Simulation summary

Crystal, Space group, Case, Theory, Remark, Result, experiment
rock salt ScSe, Fm-3m, -, DFT-LDA, -, B0 99 GPa, -
YSc2In2N5, R3m, -0.75% uniaxial strain along [1-100], DFT (PBE), -, ΔE vs. the undeformed cell 0.729 meV/atom; axial stress under uniaxial loading (tensile positive) -2.322 GPa, -
cubic SrTiO3, Pm-3m, -, DFT (PBE), -, B0 169 GPa, "bulk modulus = 177 GPa (cubic perovskite, 298 K)"
scheelite-type CaZnF4, -, -, DFT (PBE), -, lattice parameter a 5.351 Å; lattice constant c 11.22 Å; density 3.750 g/cc; average nearest-neighbor distance ⟨dNN⟩ 2.025 Å, "a = 5.279, c = 11.021 Å (scheelite)"
Li2FCl, P4/mmm, -, DFT (PBEsol), -, density 2.235 g/cc; average nearest-neighbor distance ⟨dNN⟩ 2.297 Å; lattice parameter a 3.324 Å; lattice constant c 4.595 Å; mean distance d_avg of the 6 nearest atoms from the Li site 2.333 Å, -
Dy2V2Mn3Al12, R-3m, -, DFT (PBE), -, ΔEf -0.3 eV atom⁻¹, -
VMoGe4, P21/m, -, DFT (PBEsol), -, smallest first-neighbour distance of vanadium 2.513 Å; distance from V to its farthest first-shell neighbor 2.857 Å, -
Ti4Al2CN, P-3m1, -1.5% uniaxial strain along [1-100], DFT (PBEsol), -, lattice parameter a 2.973 Å; lattice constant c 13.62 Å; density 4.290 g/cc; average nearest-neighbor distance ⟨dNN⟩ 2.253 Å; smallest first-neighbour distance of titanium 2.057 Å; distance from Ti to its farthest first-shell neighbor 2.081 Å, "unstrained Ti2AlC0.5N0.5 (alloy, hexagonal, P63/mmc): density = 4.2 g/cm³ (polycrystal, experimental density)"
TiSiO4, Cmmm, -, DFT (PBE), -, density 4.143 g/cc; average nearest-neighbor distance ⟨dNN⟩ 1.840 Å; lattice parameter a 6.294 Å; b-axis lattice constant 6.360 Å; lattice constant c 2.802 Å; mean distance d_avg of the 6 nearest atoms from the Ti site 1.956 Å, -
wurtzite-derived β-CuGaO2, -, "-1.5% biaxial strain in the (100) plane, other dimensions held", r2SCAN meta-GGA, -, theoretical minimum direct band gap 0.295 eV, "CuGaO2 (Pna21): optical gap = 1.47 eV (at an unstated temperature, by diffuse reflectance, on a powder)"
bcc Fe, Im-3m, -, SevenNet-0 (machine-learned potential), -, volume 12 Å^3/atom, "volume = 11.78 Å³/atom (298 K, diffraction)"
MgZnSe2, R3m, -, DFT (PBE), -, B0 50 GPa, -
cubic Sc2O3, Ia-3, +3.38% shear strain between [001] and [110], DFT (PBE), -, harmonic average of the effective mass of holes over crystal directions 1.691 mₑ; ΔE vs. the undeformed cell 3.630 meV/atom; shear stress 2.842 GPa, -
Ga5Al3Se6S2, P3m1, -1% biaxial strain in the (0001) plane, PBE+D3(BJ), -, theoretical minimum direct band gap 1.292 eV, -
ordered Sn0.25Si0.75O2, P3, -, rigid-ion Morse (force field), without LO-TO splitting, highest phonon wavenumber at q = 0 (without LO–TO splitting) 1082 cm^-1, -
SnHgS2, P-6m2, -, vdW-DF2, -, volume 34 Å^3/atom, -
Sr2HfSnO6, I4/m, -, DFT (PBEsol), -, theoretical bandgap 3.8 eV, -
Hf5Zr2N7, C2/m, -, vdW-DF-cx, -, volume 12 Å^3/atom, -
InF3, R-3c, at 4 GPa, DFT-LDA, -, theoretical minimum direct band gap 4.045 eV, InF3 (R-3c) at ambient pressure: band gap = 8.2 eV
SnSi5C6, P3m1, -2.4% biaxial strain in the (10-10) plane, GFN1-xTB (tight binding), -, me* 0.78 mₑ, -
B2 MnZn, Pm-3m, -, vdW-DF-cx, -, net magnetization 0.0 Bohr magnetons per atom, -
In2Te3, -, "free-standing 2D crystal, +0.75% biaxial strain in its plane", DFT (PBE), -, work function Φ 5.4 eV, -
AlAs, R-3m, on the lattice of AlSb, r2SCAN meta-GGA, -, average DOS within approximately ±0.2 eV of the Fermi level 0.522 states/eV per atom; average band velocity magnitude at EF 11.25 10⁵ m/s, -
Ta2W2CN, P2/m, -, DFT (PBEsol), -, ΔEf -0.5 eV atom⁻¹, -